| crystal | symmetry | functional | result | observed |
|---|---|---|---|---|
| CuCd2GaS4 | Cm | HSE06 | net spin moment 0.0 μB per atom | - |
| (100) MgHgSi2P4 surface | I-4 | r2SCAN+rVV10 | surface formation energy 1.2 J m-2 | - |
| Mg2O(SO4) | C2/m | r2SCAN | net spin moment 0.0 μB per atom | - |
| Hf2MoTl | P4/mmm | PBEsol | V/N 20 Å^3/atom | - |
| K2NiF4-type Rb2ZnF4 | - | HSE06 | computed lowest direct bandgap 7.79 eV; computed E_g^SOC 6.73 eV; density ρ 4.32 g/cm^3; energy relative to competing phases -12 meV atom⁻¹ | - |
| L12 TiAl3 | Pm-3m | r2SCAN | V/N 15 Å^3/atom | - |
| Ca3Cu2O5 | Immm | r2SCAN+rVV10 | net spin moment 0.0 μB per atom | - |
| Ag4SnTe5 | I4/m | r2SCAN+rVV10 | net spin moment 0.0 μB per atom | - |
| Pt3Sb2 | Ibam | r2SCAN | density ρ 14.25 g/cm^3; energy relative to competing phases 8 meV atom⁻¹; cohesive energy of the solid 4.81 eV/atom; DOS at the Fermi level 0.25 per eV per atom | - |
| Sc4SbTe4 | I4/m | r2SCAN+rVV10 | V/N 28 Å^3/atom | - |
| (110) Mg2CuZn surface | Fm-3m | r2SCAN | E_ad (intact CH4, r2SCAN) -0.13 eV | - |
| AlGeTe3 | P-31m | r2SCAN | net spin moment 0.0 μB per atom | - |
| (10-11) CaLu2Co9 surface | R-3m | r2SCAN | surface formation energy 1.7 J m-2 | - |
| Cr2AlC MAX phase | P6_3/mmc | r2SCAN | orientationally averaged coefficient of linear thermal expansion α_L at 300 K from fully quasiharmonic r²SCAN calculations 9.7 ppm/°C; r²SCAN fraction of the positive part of CTE(300 K) compensated by modes with γ_i < 0 0.00 % | linear thermal expansion coefficient 13 10⁻⁶/K (211 MAX phase, polycrystal, dilatometry) |
| alpha-Zr2N2S | - | HSE06 | computed lowest direct bandgap 2.62 eV; computed E_g^SOC 1.43 eV | Zr2N2S (P63/mmc): optical gap 2.9 eV (film, nanostructure, 99 nm, ellipsometry) |
| Ba2YInTe5 | Cmc2_1 | r2SCAN | electronic contribution to the dielectric constant from r2SCAN 7.56 | - |